Calculated properties

Ni2Se3S (space group C2/m), C2/m ordering, 42% unlike pairs / r2SCAN+D3(BJ) / formation energy -0.35 eV per atom
Bi2Se2Te (space group R3m), under biaxial strain of +2% in the (0001) plane / GFN1-xTB (tight binding) / atomic volume 27.4 Å^3/atom [experiment: unstrained Bi2Se2Te (R-3m): volume = 29.43 Å³/atom (diffraction)]
CdMnSi (space group P4/nmm), on the lattice of MgMnSi / r2SCAN / bulk modulus 63 GPa
RuCo5 (space group Cmmm) / LDA / theoretical band gap 0.00 eV
BaSrRhH5 (space group Imm2), -1.2% [100] uniaxial strain / MS2 / atomic volume 14.8 Å^3/atom
YTaN2O (space group Pmc21), 10 GPa / SOGGA / atomic volume 11.7 Å^3/atom
TaMo6Cr (space group C2/m), C2/m-type ordering / r2SCAN+rVV10 (remark: doubtful: it includes the strain energy of another functional's geometry) / configurational energy (Cmmm ordering taken as zero) -10.70 meV atom⁻¹
Ca3PbSe4 (space group Imma) / TM / theoretical band gap 1.69 eV
Mn3Fe2Co2 (space group Fmmm), uniaxially strained by +2.4% along [001], zero transverse strain / PET-OMat-S (machine-learned potential) / total energy per atom referenced to zero strain 6.123 meV atom⁻¹ / uniaxial stress (tension positive) 7.065 GPa
CoNi2 (space group Cmcm) / PBEsol / D(E) averaged from about 0.2 eV below to about 0.2 eV above E_F 1.172 states/eV per atom / spin polarisation near the Fermi level -74.25 % / modulus of rigidity (Hill average) 118.2 GPa / Hill Young's modulus E_H 303.4 GPa / largest atomic spin magnetic moment 1.723 μB / Poisson's ratio (Hill) 0.283
In3B5N5P3 (space group P3m1) / LDA / D(E) averaged from about 0.4 eV below to about 0.4 eV above E_F 0.319 states/eV per atom
alpha-Fe2O3 (space group R-3c), +1.12% shear strain between [11-20] and [0001] / MS-B86bl / D(E) averaged from about 0.2 eV below to about 0.2 eV above E_F 0.270 states/eV per atom / spin polarisation near the Fermi level -32.36 % / largest atomic spin magnetic moment 4.169 μB [experiment: unstrained Fe2O3 (α, corundum, R-3c): ordered moment = 5 μB (for Fe, approximate, neutron diffraction)]
BaSrBi4O12 (space group C2/m) / r2SCAN / minimum first-shell coordination distance d_min of Bi 2.104 angstrom / longest Bi bond length in the first coordination shell 2.138 angstrom
InGa5Te3Se3 (space group Cm), 0.5 GPa / r2SCAN+D3(BJ) / theoretical band gap 1.27 eV
Cs4Se2TeS3 (space group Cc), P1 ordering, 38% unlike pairs / r2SCAN / atomic volume 38.3 Å^3/atom
Au5Ni4 (space group C2/m) / EAM (force field) / atomic volume 14.5 Å^3/atom
Ca2IrBiO6 (space group R-3) / HSE06 (remark: doubtful: the run may have ended in a false, metastable or unconverged electronic or spin state) / theoretical band gap 0.44 eV
MgPb2Sn2Te5 (space group R3m) / PBEsol / unit-cell edge length a 4.446 angstrom / c-axis length 54.40 angstrom / ρ 7.030 g/cm3 / avg. NN distance r_NN 3.110 angstrom
MnCoPd2Ni2 (space group P2/m), -0.75% [010] uniaxial strain / HISS (remark: doubtful: the cell isn't fully relaxed) / atomic volume 13.8 Å^3/atom
Sr2Fe3O3S2 (space group Pbam) / PBEsol / atomic volume 14.1 Å^3/atom
Sc5HfN6 (space group C2/m) / r2SCAN / D(E) averaged from about 0.4 eV below to about 0.4 eV above E_F 0.122 states/eV per atom
Sc3Au2Ga4 (space group C2/m) / PBEsol+D3(BJ)-ATM / formation energy -0.77 eV per atom
Pb2SnNb3O9 (space group Cmmm), [100]–[001] shear strain: +3.38% / PET-OMAD-S (machine-learned potential) / total energy per atom referenced to zero strain 1.374 meV atom⁻¹ / τ_shear 1.012 GPa
Cu2SiSe4 (space group I-42m), under biaxial strain of +2.4% in the (110) plane / PBEsol / D(E) averaged from about 0.2 eV below to about 0.2 eV above E_F 0.720 states/eV per atom / total energy per atom referenced to zero strain 4.757 meV atom⁻¹ / average in-plane normal stress (+ tensile, − compressive) 1.529 GPa